According to DFT-r2SCAN, Ca4MgCo3S8 (space group Fmm2, orthorhombic) has a ρ of 3.225 g/cm³, a mean nearest-neighbor separation of 2.443 Å, a unit-cell parameter a of 7.636 Å, a lattice constant b of 9.372 Å, a unit cell dimension c of 17.78 Å and an average distance between Mg and its 5 nearest neighbours of 2.435 Å.
At the DFT-PBEsol level, Ni substituting for Si in SrRhCoSi2 (space group I-4m2) (1 in 10) shows a ΔE_sub of 2.21 eV.
At the DFT-HSE06 level, the Ca5Pt2(001) surface (space group C2/c, monoclinic) (11.2 Å slab) shows a work function of 2.89 eV.
According to PET-OMat-S (machine-learned potential), the Mg2LaY2(001) surface (space group Cmcm, orthorhombic) (8.2 Å slab) has a surface energy per unit area of 0.76 J m-2.
According to DD-PBE0, BaCu2O2 (space group I41/amd, tetragonal) has a calculated widest DOS gap near the Fermi level EF of 2.734 eV and a calculated energy separation between the highest filled and lowest empty states of 2.734 eV.
According to DFT-HSE06, the (110) surface of SrReF6 (space group Fm-3m) (9.2 Å film) has an ionization potential (IP) of 5.67 eV.
According to DFT-HSE06, a neutral He interstitial in CaMg11Pd (space group P-1) (26-atom cell, from the pure elements) (remark: doubtful: it includes the strain energy of another functional's geometry) has an E_f of 1.43 eV.
At the DFT-r2SCAN level, the YPdBi2(101) surface (space group P4/nmm, tetragonal) (8.2 Å slab) shows a surface energy per unit area of 0.69 J m-2.
According to PET-OMAD-S+D3(BJ) (machine-learned potential), the LiBaGaP2(100) surface (space group C2/m, monoclinic) (5.4 Å slab) has a surface energy per unit area of 1.17 J m-2.
At the HSE03 level, the GaVO4(110) surface (space group Cmcm, orthorhombic) (13.8 Å slab) (remark: doubtful: it includes the strain energy of another functional's geometry) shows a surface energy per unit area of 2.12 J m-2.
At the DFT-PBEsol level, the BaPdCuGa(11-20) surface (space group R3m, rhombohedral) (4.4 Å slab) shows a surface energy per unit area of 0.88 J m-2.
At the DFT-PBEsol level, GaAl5GeBN8 (space group Fmm2, orthorhombic) (widely separated impurity pair) (remark: doubtful) shows an energy of the pair relative to the two isolated defects of -0.629 eV.
At the DFT-PBEsol level, a phosphorus dopant on an oxygen site (next to 2 Ta) in Ba2TaRuO6 (space group P4/mmm, tetragonal) (1 in every 24 substituted) shows a ΔE_sub of 7.85 eV.
At the optB86b-vdW level, an indium dopant on an aluminum site (next to 1 N) in Ga2Al3N3P2 (space group R3m, rhombohedral) (1 in every 12 substituted) shows a mean density of states in a window of roughly ±0.4 eV centred on EF of 0.086 states/eV per atom.
At the DFT-r2SCAN level, TiCo8 (space group I4/mmm, tetragonal) (remark: doubtful) shows a unit-cell parameter a of 7.556 Å, a unit cell dimension c of 3.549 Å, a ρ of 8.512 g/cm³, a mean nearest-neighbor separation of 2.435 Å and a min. internuclear distance of 2.414 Å.
At the MACE-MPA-0 (machine-learned potential) level, Sc3O (space group R-3c) shows a VRH shear modulus G of 51.17 GPa, a VRH Young's modulus of 129.2 GPa, a c11 of 159.1 GPa, a c12 of 63.44 GPa, a c13 of 51.17 GPa and a c33 of 168.2 GPa.
At the BEEF-vdW level, Ir substituting for Cu in AgCu (space group R-3m) (1 in 16) (remark: doubtful: it includes the strain energy of another functional's geometry) shows a ΔE_sub of 0.65 eV.
According to DFT-HSE06, a neutral Ag vacancy (site 5 of 7) in PtPdAg14 (space group Amm2) (32-atom cell, from the pure elements) (remark: doubtful: it includes the strain energy of another functional's geometry) has an E_f of 1.07 eV.
According to DFT-PBEsol, the BaTiO3(010) surface (space group C2/c, monoclinic) (10.8 Å slab) has a calculated Eg (direct) of 3.799 eV. Measurements on bulk BaTiO3 (tetragonal, P4mm) find a smallest direct gap of 3.05 eV (single crystal, 298 K, from k^2 extrapolation, optical absorption edge).
According to DFT-PBEsol, a silver dopant on a magnesium site (site 1 of 2) in beta-MgMoO4 (1 in every 4 substituted) has a calculated widest DOS gap near the Fermi level EF of 2.445 eV and a calculated energy separation between the highest filled and lowest empty states of 0.128 eV. Measurements on undoped MgMoO4 (C2/m) find a band gap of 4.97 eV (single crystal, optical absorption edge).
At the HSE12s level, β-Cr2N (space group P-31m, trigonal) (remark: doubtful: the cells may be in different spin or electronic states, so their differences needn't come from the stated change) shows a mean density of states in a window of roughly ±0.2 eV centred on EF of 0.298 states/eV per atom.
At the DFT-PBEsol level, Y3AuAl3Si2 (space group P-62m, hexagonal) shows a mean density of states in a window of roughly ±0.2 eV centred on EF of 0.507 states/eV per atom, a VRH shear modulus G of 53.87 GPa, a VRH Young's modulus of 136.1 GPa, a c11 of 142.3 GPa, a c12 of 72.67 GPa and a c13 of 63.59 GPa.
At the DFT-HSE06 level, a neutral Co-on-Pd antisite in Sc4Rh2CoPd (space group R-3m) (32-atom cell) (remark: doubtful: the cells may be in different spin or electronic states, so their differences needn't come from the stated change) shows a mean density of states in a window of roughly ±0.4 eV centred on EF of 0.332 states/eV per atom and a total spin moment per cell of 4.216 Bohr magnetons.
According to DFT-HSE06, a (10-10) film of PtAg5 (about 13 Å thick ({11-20} on the underlying hexagonal axes), with Cu for the outermost Ag) (remark: doubtful) has a work function of 4.43 eV.
At the BEEF-vdW level, VRuIrGa (space group F-43m, cubic) shows a magnetic moment per atom of 0.25 μ_B/atom.
According to DFT-HSE06, the distorted perovskite CaHfS3(100) surface (10.4 Å slab) has an E_vac − E_CBM of 4.03 eV.
At the SCAN+rVV10 level, the BaPt(11-20) surface (space group P63/mmc, hexagonal) (12.5 Å slab) shows a surface energy per unit area of 0.89 J m-2.
According to DFT-PBEsol, an iridium dopant on a cobalt site in ScRu2CoGa4 (space group R-3m, rhombohedral) (1 in every 4 substituted) has a mean density of states in a window of roughly ±0.4 eV centred on EF of 0.409 states/eV per atom.
According to DFT-HSE06, the ordered Mg0.5Cd0.25Zn0.25O(010) surface (space group Cm, monoclinic) (8.3 Å slab) has an E_vac − E_CBM of 3.35 eV.
According to SevenNet-0 (machine-learned potential), a neutral vacancy on the nickel sublattice (next to 8 Co, 2 Cu and 2 Ni) in Co6Ni3Cu (space group Amm2, orthorhombic) (pure-element reservoirs, 30-atom supercell) has an E_f of 0.93 eV.
According to DFT-PBEsol, the CaIrNiP2(100) surface (space group I-4m2, tetragonal) (7.9 Å slab) has a work function of 4.02 eV.
According to DFT-r2SCAN, a neutral Th-on-Ra antisite in RaThN2 (space group P63/mmc) (32-atom cell, from the pure elements) (remark: doubtful) has an E_f of -1.37 eV.